| compound | space group | system | functional | remark | result | measured |
|---|---|---|---|---|---|---|
| YCo2P2 | I4/mmm | - | r2SCAN+SOC | - | magnetic moment per atom 0.32 μB per atom | - |
| trigonal TiAs2O6F2 | No. 147 | - | LDA | doubtful: it includes the strain energy of another functional's geometry | formation enthalpy -2.09 eV/atom | - |
| CaZn2In | P4/mmm | - | GAM | - | near-Fermi-level density of states (DOS, window half-width ≈ 0.2 eV) 0.542 states/eV per atom; isotropic shear modulus μ (Hill approximation) 27.57 GPa; isotropic Young's modulus in the Voigt–Reuss–Hill (VRH) scheme 66.66 GPa; C11 65.20 GPa; C12 16.86 GPa; C13 31.67 GPa | - |
| trigonal AlGa3P4 | No. 156 | +5.4% shear strain between [0001] and [1-100] | HSE06 | - | lowest zone-centre optic mode frequency (negative when imaginary) 65.84 cm-1 | - |
| rhombohedral niobium monoarsenide | No. 160 | on the lattice of ZrAs | LAK | - | computed band gap 0.00 eV | unstrained NbAs (I41md): band gap = 0 eV (a metal, no gap) |
| NbCu3 | P4/mmm | - | PBEsol | - | ρ × λ (directional average) 8.344 10⁻¹⁶ Ω m²; basal-plane ρλ 6.692 10⁻¹⁶ Ω m²; ρ × λ parallel to the c axis 16.48 10⁻¹⁶ Ω m²; Poisson's ratio νH in the Hill approximation 0.337; longitudinal sound velocity vl (polycrystalline) 5.292 km s⁻¹; vt (polycrystal) 2.624 km s⁻¹ | - |
| hexagonal Ti3W3Ge2Si | No. 189 | - | PBEsol | without LO-TO splitting | highest phonon wavenumber at q = 0 (without LO–TO splitting) 479 cm-1 | - |
| tetragonal magnesium gallium selenide | No. 111 | - | r²SCAN | doubtful | harmonic average of the effective mass of holes over crystal directions 0.849 mₑ | - |
| tetragonal LaCuBN | No. 129 | - | PBEsol | - | C33 233.0 GPa; C44 75.39 GPa; Poisson's ratio νH in the Hill approximation 0.295; longitudinal sound velocity vl (polycrystalline) 5.779 km s⁻¹; vt (polycrystal) 3.114 km s⁻¹; ΘD (elastic) 437.8 K | - |
| orthorhombic YCuSi | No. 63 | - | r²SCAN | - | near-Fermi-level density of states (DOS, window half-width ≈ 0.4 eV) 0.404 states/eV per atom | - |
| triclinic ScInTeS5 | No. 1 | - | r²SCAN | without LO-TO splitting | highest phonon wavenumber at q = 0 (without LO–TO splitting) 385 cm-1 | - |
| rhombohedral Pb3SnSTe3 | No. 160 | - | LDA | - | computed band gap 0.28 eV | - |